Computed values

willemite-II Si3N4 in I-43d / PBE0@PBE / computed band gap: 6.2 eV [experiment: Si3N4 (amorphous): band gap = 5.0 eV (298 K)]
chalcostibite CuSbS2 / DFT-PBE / lattice constant a: 6.134 Å / lattice constant b: 3.834 Å / lattice constant c: 14.48 Å / density: 4.863 g/cm³ / mean distance to the nearest neighbour: 2.353 Å / shortest distance from S to its first shell of neighbours: 2.298 Å [experiment: a = 6.021, b = 3.802, c = 14.501 Å (orthorhombic chalcostibite, powder XRD, on the paper's own axes), density = 4.98 g/cm³ (orthorhombic)]